Within r2SCAN+rVV10 with HSE06 band edges, Nb on the Zr site in 1T-ZrS2 (P-3m1) (at the chemical potential limit most favorable to the defect) is found to have a ΔHf (EF = E_VBM + Eg/2) of 0.49 eV.

Within r2SCAN with HSE06 band edges, a Sr self-interstitial in SrSiN2 (P21/c) (at the chemical potential limit most favorable to the defect) (remark: further charges may be stable) is found to have a ΔHf (EF = E_VBM + Eg/2) of 4.84 eV.

Within DFT-r2SCAN, the (001) surface plane of HfTa2P (Cmcm) (HfP termination above Ta) is found to have an electron work function of 3.7 eV.

Within DFT-r2SCAN, the (100) surface plane of SrSbF5 (Pbcm) (2 F termination above Sb) is found to have a direction-averaged surface stress (tensile positive) of 0.7 N/m.

Au on Si's site in diamond cubic Si (Fd-3m) was studied in DFT-r2SCAN, where its (+/0) thermodynamic transition level above the valence band edge equals 0.08 eV and its (0/-) thermodynamic transition level above the valence band edge equals 0.52 eV. Experiment gives Si (Fd-3m) a defect level above the valence band of 0.35 eV (for Au, donor) and a defect level above the valence band of 0.61 eV (for Au, acceptor, substitutional).

Within DFT-r2SCAN, the (10-11) surface plane of Mn3Al10 (P63/mmc) (Al (out of 3 Al) termination above 2 Al and, on the other side, 2 Al (out of 3 Al) termination above Mn2Al, 3 Al and 2 Al) is found to have a surface energy averaged over both terminations of 1.53 J/m² and an average isotropic surface stress (positive = tensile) of 1.1 N/m.

Within DFT-HSE06, the (11-20) surface of KAs4O6(N3) (P6/mmm) (ending in half a plane of O over KAs4O2N3, from the bulk band edges) is found to have an ionization potential (IP) of 5.5 eV.

Nb2Te (P4/nmm) was studied in r2SCAN+rVV10, where its vertical distance between the top and bottom atoms of a layer equals 7.57 Å, its monolayer strain on release from the crystal equals 0.0 %, its interlayer distance in the bulk crystal equals 10.70 Å and its shortest interatomic distance between layers equals 4.00 Å.

Within RPA+ on r2SCAN's orbitals, W diffusing interstitially in GaP (charge state 0) (remark: If the spin changes on the way, to 2 unpaired electrons, the barrier in r2SCAN in the smaller cell could be as low as 2.00 eV; If the spin changes on the way, to 4 unpaired electrons, the barrier in r2SCAN could be as low as 1.76 eV; If the spin changes on the way, to 4 unpaired electrons, the barrier in HSE06 could be as low as 1.84 eV) is found to have an activation energy for 3D migration of 2.38 eV.

Within r2SCAN with HSE06 band edges, a N vacancy in Ba2CaC6O6N6 (R-3) (remark: further charges may be stable) is found to have an unpaired electron number in the q = +1 state of 0.00, an unpaired electron number in the q = 0 state of 1 and an unpaired electron number in the q = -1 state of 0.00.

Within r2SCAN+U, the (110) surface plane of MnNbF6 (P-1) (F termination above 2 F) is found to have a position of filled surface states above the valence band edge of 0.19 eV and a direction-averaged surface stress (tensile positive) of -0.1 N/m.

Within DFT-HSE06, a random mixed crystal of GaxMo1−xN (x = 0.625) (P63mc) (remark: The cell didn't keep the structure that is given, since its atoms lie 0.29 Å (rms) from their sites, so its values are those of a distorted form) is found to have a calculated energy gap of 0.6 eV.

Within DFT-r2SCAN, the (110) surface plane of cubic Laves phase GdMg2 (a half-occupied layer of Mg termination above GdMg) is found to have an electron work function of 3.5 eV.

Within DFT-HSE06, a random mixed crystal of YxBi1−xVO4 (x = 0.5) (I41/amd) is found to have a calculated SOC-corrected band gap of 4.18 eV. In experiments on undoped Y0.5Bi0.5VO4 (alloy, I41/amd), the band gap is 2.7 eV (diffuse reflectance onset).

Within r2SCAN+rVV10, the (114) surface of AgIn3As2S2 (P-4m2) (ending in AgIn3As2S2 over AgIn3As2S2, from the bulk band edges) is found to have an EA of 5.1 eV.

The (001) surface plane of Zn(NO3)2·2H2O (P21/c) (2 O termination above N, from the bulk band edges) was studied in r2SCAN+rVV10, where its ionization potential (IP) equals 8.7 eV.

Within DFT-HSE06, a random alloy of Cu2CdSiSe2.5S1.5 (Pmn21) is found to have a calculated energy gap of 1.8 eV.

The (131) surface plane of Hf6N5 (C2/m) (Hf6N5 termination above Hf6N5) was studied in DFT-r2SCAN, where its direction-averaged surface stress (tensile positive) equals 4.1 N/m.

A Rb-on-Y antisite in Rb2YScTe4 (P2/m) (at the chemical potential limit most favorable to the defect) was studied in r2SCAN+rVV10 with HSE06 band edges (remark: further charges may be stable), where its ΔHf (EF = E_VBM + Eg/2) equals 1.23 eV.

Within DFT-r2SCAN, the (010) surface plane of ScCo6Al5 (Cmmm) (Co2Al2 termination above Co2Al2) is found to have an electron work function of 4.7 eV.

Within r2SCAN with HSE06 band edges, a H interstitial in K3(CO3)F (R-3c) is found to have a (+/-) thermodynamic transition level above the valence band edge of 3.27 eV and a (+/-) thermodynamic transition level below the conduction band edge of 2.61 eV.

A random mixed crystal of Ca0.5Sr3.5IrO6 (R-3c) was studied in DFT-r2SCAN, where its average Ca–O bond length equals 2.49 Å and its average Sr–O bond length equals 2.61 Å.

Within r2SCAN with HSE06 band edges, Li on Zn's site in ZnO (P63mc) (site 2a at 0 0 0, in the growth that favours it most) (remark: further charges may be stable) is found to have a ΔEf(q = -1) with the Fermi energy at the VBM of 2.03 eV.

A dilute Ba solute in SrNi2P2 (I4/mmm) was studied in DFT-r2SCAN (remark: it replaces Sr; with a chemical potential of -2.15 eV for the replaced atom), where its ΔH_sol (elemental solute reference) equals -2.04 eV.